Simulation summary

wolframite-type ScNbO4, +2% biaxial strain in the (001) plane
functional: r2SCAN meta-GGA
longest distance from Sc to its first shell of neighbours: 2.246 Å
strain normal to the (001) plane: -1.686 %

ordered Mg0.5Cd0.25Zn0.25O (Cm), +0.5% biaxial strain in the (001) plane
functional: r2SCAN meta-GGA
energy relative to the unstrained cell: 0.313 meV/atom
mean in-plane stress, positive in tension: 0.778 GPa

CaLu2S3 (P-3m1)
functional: DFT (PBEsol)
energy of formation: -2.04 eV per atom

ZrMoSe3Te (P3m1)
functional: r2SCAN+rVV10
lowest optical phonon at the zone centre (negative if imaginary): 19.53 cm⁻¹

TaRu2Co (P4/mmm)
functional: MS2
volume: 13.4 Å³ per atom

Ga3AsN2 (Cmc21)
functional: DFT (PBEsol)
remark: without LO-TO splitting
top optical phonon: 597 cm⁻¹

Li5PS (P4/mmm)
functional: DFT (PBEsol)
hole mass (harmonic mean over directions): 0.431 m_e
shear modulus (Hill average): 38.63 GPa
Young's modulus (Hill average): 89.39 GPa
elastic constant C11: 108.3 GPa
elastic constant C12: -1.12 GPa

MgHgSn2As4 (I-4)
functional: DFT (PBEsol)
transverse speed of sound in a polycrystal: 1.966 km/s
elastic Debye temperature: 216.2 K

ZnAs2 (P-3m1)
functional: HSE06 hybrid DFT
volume: 19.2 Å³ per atom
observed: ZnAs2 (P21/c): volume = 23.29 Å³/atom (diffraction)

Cs2CaCl4 (I4/mmm)
functional: r2SCAN meta-GGA
mean electronic relative permittivity: 2.463
long-wavelength refractive index (mean over directions): 1.569
birefringence (extraordinary less ordinary index): 0.001

Y2NBi (P4/nmm)
functional: r2SCAN meta-GGA
elastic constant C33: 132.5 GPa
elastic constant C44: 23.06 GPa
Poisson's ratio (Hill average): 0.341

In2Al2N3P (P3m1)
functional: DFT (PBEsol)
energy of formation: -0.45 eV per atom

Cd3SnS2Se2 (Cmmm)
functional: r2SCAN+SOC
density of states within about 0.2 eV of the Fermi level: 0.118 states/eV per atom

Ti2S3 (R-3m)
functional: DFT-LDA
remark: without LO-TO splitting
top optical phonon: 401 cm⁻¹

MgZn2In2O6 (R3m)
functional: DFT (PBEsol)
bulk modulus: 137 GPa

Mg2PH (R-3m)
functional: TM
remark: doubtful
hole mass (harmonic mean over directions): 0.485 m_e

LiLuC2O6 (R-3), +2.4% uniaxial strain along [0001], other dimensions held
functional: r2SCAN+D4
energy relative to the unstrained cell: 1.740 meV/atom
uniaxial stress, positive in tension: 2.192 GPa

BaAg2Si2 (I4/mmm), +2% biaxial strain in the (110) plane
functional: HISS
calculated band gap: 0.00 eV

YTl2InCl6 (R3)
functional: HSE06 hybrid DFT
volume: 35.2 Å³ per atom

ZrTiNb2Si2 (P4mm)
functional: PET-MAD-S 1.6 (machine-learned potential)
lowest optical phonon at the zone centre (negative if imaginary): 130.2 cm⁻¹

SrCO3 (C2/m)
functional: revTPSS
remark: doubtful: it includes the strain energy of another functional's geometry
energy relative to the R3m structure: 5.71 meV/atom

Al6P3As2Sb (P-4m2)
functional: HSE06 hybrid DFT
calculated band gap: 1.26 eV

NiCu2 (P-3m1), +2.25% uniaxial strain along [11-20]
functional: CHGNet 0.3.0 (machine-learned potential)
lowest optical phonon at the zone centre (negative if imaginary): 69.71 cm⁻¹

Pd2Al (I4/mmm)
functional: HSE06 hybrid DFT
calculated band gap: 0.00 eV

ordered Ru5Si0.5Ge0.5 (C2/m)
functional: PET-OMat-S (machine-learned potential)
remark: doubtful: the cell and its end members may not have kept one structure
energy of mixing from Ru5Si and Ru5Ge in the Cmmm structure: 1.726 meV/atom

ordered Ge0.375Si0.625 (R3m)
functional: MACE-MPA-0 (machine-learned potential)
remark: without LO-TO splitting
top optical phonon: 402 cm⁻¹

GaB2P2Sb (P3m1)
functional: PBEsol+D3
volume: 16.4 Å³ per atom

ordered Ge0.4Sn0.6S1.4Se0.6 (P3m1)
functional: rVV10
volume: 23.3 Å³ per atom

hcp Ir (P63/mmc)
functional: WC
remark: doubtful
mean Fermi velocity: 5.275 10⁵ m/s

ordered VS1.5Te0.5 (P3m1)
functional: r2SCAN+rVV10
volume: 19.9 Å³ per atom

Ti2LiSb3 (P-4m2), on the lattice of Ti2ZnSb3
functional: PBEsol+SOC
density of states within about 0.2 eV of the Fermi level: 0.784 states/eV per atom

IrAgCu2 (Pmm2)
functional: mBEEF
density of states within about 0.2 eV of the Fermi level: 0.734 states/eV per atom
mean Fermi velocity: 3.558 10⁵ m/s